Formula & Symmetry & System & Method & Remark & Result & expt. \\
\hline
2H-MoTe2 & - & -1% uniaxial strain parallel to [0001] & rev-vdW-DF2 & - & average volume per atom 25.3 A^3/atom & unstrained MoTe2 (P63/mmc): volume = 24.96 Å³/atom (diffraction) \\
rhombohedral C3Nb5Ta & R3, No. 146 & - & DFT (PBEsol) & - & lowest zone-center optical phonon frequency (negative if imaginary) 147.9 1/cm; phonon resistivity ρph perpendicular to c at T = 300 K 34.19 micro-ohm cm; phonon resistivity ρph parallel to c at T = 300 K 30.44 micro-ohm cm; total EPC strength λ 0.329; electron MFP at 300 K 8.396 nm & - \\
InCu2Ga3O6 & C2/m & - & r²SCAN+D3(BJ)-ATM & doubtful: the cell and its end members may not have kept one structure & enthalpy of mixing ΔH_mix from the R-3m end members CuGaO2 and InGaO2 97.61 meV/atom & - \\
monoclinic ordered AgScS1.5Se0.5 & C2, No. 5 & -1% (001) biaxial strain & r2SCAN meta-GGA & - & lowest zone-center optical phonon frequency (negative if imaginary) 23.08 1/cm; direction-averaged optical dielectric constant 6.063; static refractive index n(0) averaged over directions 2.462 & - \\